Computed values

With revPBE, we obtain for Ag3Cu3Sn2 (Pm) (+1.5% (001) biaxial strain) a volume of 18.0 Å³/atom.
With GGA-PBEsol, we obtain for AlGaO4Zn (R3m) a lowest optical phonon at the zone centre (negative if imaginary) of 102.1 cm⁻¹.
Calculations on ordered Na0.5Li0.5CrF4 (Immm) ((100) biaxial strain, ε∥ = +2.4%, ε⊥ = 0) with revPBE (remark: doubtful: it includes the strain energy of another functional's geometry) yield an energy relative to the unstrained cell of -7.100 meV/atom.
With GGA-PBE, we obtain for ordered Ba0.5Ca0.5HfO3 (P4/mmm) (remark: without LO-TO splitting) a top optical phonon of 789 cm-1.
Calculations on a free-standing 2D crystal of GeSSe with GGA-PBE yield an energy of formation of -0.14 eV/atom.
Calculations on CHfN2Zr2 (P3m1) with r²SCAN yield an energy of formation of -1.74 eV/atom.
Calculations on FePt (iron platinum) (R-3m) (alternating spin-up and spin-down (0001) planes) with GGA-PBEsol yield a lattice constant a of 2.690 Å, a lattice constant c of 12.84 Å, a density of 15.53 g/cm³ and a mean distance to the nearest neighbour of 2.644 Å. Experimentally, FePt (tetraferroplatinum, tetragonal, P4/mmm) has a density of 15.16 g/cm³.
With r²SCAN, we obtain for ScOCl (scandium oxide chloride) (P4/nmm) a volume of 16.7 Å³/atom.
With HSE06, we obtain for GaAl3N4 (P-43m) a theoretical smallest direct gap of 4.643 eV. In the lab, Al0.75Ga0.25N (alloy, wurtzite, P63mc) shows a band gap of 5.25 eV (film, 300 K, deep-UV photoluminescence).
Calculations on AlGa2O6Sc (R3) with GGA-PBEsol yield a lattice constant a of 5.025 Å, a lattice constant c of 13.60 Å, a density of 5.149 g/cm³ and a mean distance to the nearest neighbour of 1.926 Å.
With PBE+D3(BJ), we obtain for AsCdISr (Pmm2) an energy of formation of -0.75 eV/atom.
With HSE06@PBE, we obtain for ordered Mg0.5Zn0.5O (P3m1) (+1% (0001) biaxial strain) a theoretical band gap of 3.45 eV. As measured, Mg0.5Zn0.5O (alloy) has a band gap of 4.5 eV (film).
Calculations on RuO2 (ruthenium oxide) (P4_2/mnm) (+0.5% strain applied along the [001] axis) with PET-MAD-S 1.6 (machine-learned potential) yield a lowest optical phonon at the zone centre (negative if imaginary) of 173.5 cm⁻¹.
Calculations on ordered Si0.5Ge0.25Sn0.25 (Cm) (+1% (001) biaxial strain) with GGA-PBEsol yield a longest distance from Ge to its first shell of neighbours of 2.648 Å and a strain normal to the (001) plane of -0.370 %.
With GGA-PBEsol, we obtain for ordered Sn0.25Ge0.25Si0.5O2 (Pm) (-0.75% (001) biaxial strain) a longest distance from Si to its first shell of neighbours of 1.846 Å and a strain normal to the (001) plane of 0.807 %.
Calculations on cubic barium titanium oxide with GGA-PBE yield a theoretical smallest direct gap of 1.880 eV. Experiment gives it a band gap of 3.41 eV (thermal gap from high-temperature equilibrium conductivity (above 600 C), conductivity minimum vs PO2).
Calculations on Ag2Ge2O3 (R-3m) (at 6 GPa) with PET-OMAD-S (machine-learned potential) yield a lowest optical phonon at the zone centre (negative if imaginary) of -155.4 cm⁻¹.
With GGA-PBEsol, we obtain for TaGe2 (I4/mmm) (+3% uniaxial strain along [100], other dimensions held) (remark: without LO-TO splitting) a top optical phonon of 222 cm-1.
Calculations on InLi2Sn (Fm-3m) (at 6 GPa) with r²SCAN yield a volume of 17.3 Å³/atom.
Calculations on HfZrTiSe6 (R3) with PBE+D3(BJ) yield a volume of 23.0 Å³/atom.
With GGA-PBEsol, we obtain for ordered In0.5Al0.5N (I-42d) ((001) biaxial strain, ε∥ = +3.6%, ε⊥ = 0) an energy relative to the unstrained cell of 34.46 meV/atom and a mean in-plane stress, positive in tension of 11.39 GPa.
With GGA-PBEsol, we obtain for Rh (metallic rhodium) a density of states within about 0.2 eV of the Fermi level of 1.258 states/eV per atom, a mean Fermi velocity of 6.243 10⁵ m/s, a shear modulus (Hill average) of 178.2 GPa, a Young's modulus (Hill average) of 445.5 GPa, an elastic constant C11 of 474.8 GPa and an elastic constant C12 of 208.7 GPa. In experiments on Rh (Fm-3m), the shear modulus is 147 GPa (fcc, 298 K, annealed), the Young's modulus is 373 GPa (fcc), the C11 is 413 GPa (fcc, 300 K) and the C12 is 194 GPa (fcc, 300 K).
Calculations on AuCl4Sc (C2/m) with PBE+D3(BJ) yield a density of 4.077 g/cm³, a mean distance to the nearest neighbour of 2.524 Å, a lattice constant a of 11.71 Å, a lattice constant b of 3.726 Å, a lattice constant c of 7.186 Å and a β of the conventional cell of 94.33 °.
Calculations on HfWO4 (Pc) (+4.5% shear strain between [001] and [010]) with GGA-PBEsol (remark: doubtful: the average over energy may be far from the value at the Fermi level itself, and can even change the other way) yield a density of states within about 0.4 eV of the Fermi level of 0.342 states/eV per atom.
Calculations on MoTiN2 (R3m) with WC yield a density of states within about 0.2 eV of the Fermi level of 0.545 states/eV per atom and a mean Fermi velocity of 2.398 10⁵ m/s.
With MACE-MPA-0 (machine-learned potential), we obtain for AlBi2FeO6 (R3) (+3% strain applied along the [0001] axis) a volume of 12.7 Å³/atom.
With r²SCAN, we obtain for ordered In0.5Ga0.5AlO3 (R3) (-1% strain applied along the [0001] axis) a lattice constant a of 5.031 Å, a lattice constant c of 13.28 Å, a density of 5.725 g/cm³, a mean distance to the nearest neighbour of 1.915 Å, a shortest distance from O to its first shell of neighbours of 1.882 Å and a longest distance from O to its first shell of neighbours of 2.264 Å.
With MACE-MPA-0 (machine-learned potential), we obtain for Cd4Hg2STe5 (P3m1) (+2% strain applied along the [0001] axis) a volume of 35.6 Å³/atom.
With SevenNet-0 (machine-learned potential), we obtain for Mg6PAs3 (R-3m) a lowest optical phonon at the zone centre (negative if imaginary) of 46.68 cm⁻¹.
With GGA-PBE, we obtain for Cu4GeIn (P-6m2) a density of states within about 0.2 eV of the Fermi level of 0.310 states/eV per atom.
Calculations on ordered Ge1.5Si1.5N4 (Imm2) (+2.25% strain applied along the [100] axis) with GLLB-SC yield a theoretical band gap of 3.66 eV.
With GGA-PBE, we obtain for lonsdaleite (carbon) a lowest optical phonon at the zone centre (negative if imaginary) of 535.1 cm⁻¹.